{"formula": "cubic Y2V2O7", "sg": "Fd-3m", "case": "P = 4.5 GPa", "xc": "DFT-r2SCAN", "spin polarisation near the Fermi level [%]": 99.91, "largest spin moment on one atom [μB]": 1.009}
{"formula": "orthorhombic V3B4", "sg": "Immm", "case": "under uniaxial strain of +1.5% in the [001] direction", "xc": "EV93", "density of states within about 0.2 eV of the Fermi level [states/eV per atom]": 0.413}
{"formula": "rock-salt NiO", "case": "under biaxial strain of +0.8% in the (001) plane", "measured": "unstrained NiO (Fm-3m): volume 9.08 Å³/atom (diffraction)", "xc": "DFT (LDA)", "remark": "not the ground state; doubtful", "volume [Å³ per atom]": 8}
{"formula": "hexagonal KLaO2", "sg": "P63/mmc", "case": "cell parameters taken from KYO2", "xc": "DFT-PBEsol", "remark": "doubtful", "hole mass (harmonic mean over directions) [m_e]": 1.356}
{"formula": "MnNiSi", "sg": "P63/mmc", "case": "at 6 GPa", "xc": "DFT-r2SCAN", "density of states within about 0.2 eV of the Fermi level [states/eV per atom]": 0.624, "spin polarisation near the Fermi level [%]": -33.49, "largest spin moment on one atom [μB]": 3.164}
{"formula": "tetragonal Sc4ZrZn5", "sg": "P4/mmm", "xc": "DFT-HSE06", "bulk modulus [GPa]": 84}
{"formula": "rhombohedral CaLa2SnO6", "sg": "R-3", "xc": "DSH", "calculated smallest direct gap [eV]": 7.187}
{"formula": "rhombohedral BaBi2O4", "sg": "R-3m", "xc": "rev-vdW-DF2", "bulk modulus [GPa]": 57}